First-principles data

HSE run on KNa5O3 (space group P3m1, trigonal) finished: average volume per atom = 16 Å³ per atom
r²SCAN run on Ni(OH)3·H2O (space group Pc, monoclinic) finished: magnetization M = 0.1 Bohr magnetons per atom
r2SCAN+rVV10 run on KNi4Te4 (space group I4/mmm, tetragonal) finished: formation energy = -0.3 eV atom⁻¹
r2SCAN+rVV10 run on CrRuF8 (space group P-1, triclinic) finished: theoretical VBM–CBM gap = 0.3 eV
r²SCAN run on TiCuSi (space group Pnma, orthorhombic) finished: average volume per atom = 14 Å³ per atom
GGA-PBE run on BaCu2P4 (space group I4/mmm, tetragonal) finished: average volume per atom = 19 Å³ per atom
GGA-PBEsol run on Ca2Cu3O6 (space group C2/m, monoclinic) finished: magnetization M = 0.0 Bohr magnetons per atom
HSE run on Tl2AuTaSe4 (space group C2, monoclinic) finished: theoretical VBM–CBM gap = 1.6 eV
r²SCAN run on Li3BN2 (space group P42/mnm) finished: bulk elastic modulus = 75 GPa
r²SCAN run on Hg3Ga6S11 (space group P1, triclinic) finished: formation energy = -0.6 eV atom⁻¹
r²SCAN run on LuHfNbO6 (space group P2_1, monoclinic) finished: magnetization M = 0.0 Bohr magnetons per atom
r2SCAN+U run on orthorhombic LuFeO3 (space group Pnma) finished: average volume per atom = 11 Å³ per atom [experiment: volume = 10.94 Å³/atom (diffraction)]
GGA-PBEsol run on MgNiSi (space group Cmcm, orthorhombic) finished: magnetization M = 0.0 Bohr magnetons per atom
GGA-PBE run on CsErCdTe3 (space group Cmcm, orthorhombic) finished: ρ = 5.68 g/cc, energy above the lowest-energy combination of other phases = -14 meV atom⁻¹ [experiment: density = 6.016 g/cm³ (orthorhombic, X-ray density)]
r2SCAN+rVV10 run on CsKPt3Se4 (space group Fmm2, orthorhombic) finished: average volume per atom = 27 Å³ per atom
r2SCAN+rVV10 run on CsOH·4H2O (space group P1, triclinic) finished: ρ = 2.60 g/cc, energy above the lowest-energy combination of other phases = 14 meV atom⁻¹, cohesive energy per atom = 3.58 eV atom⁻¹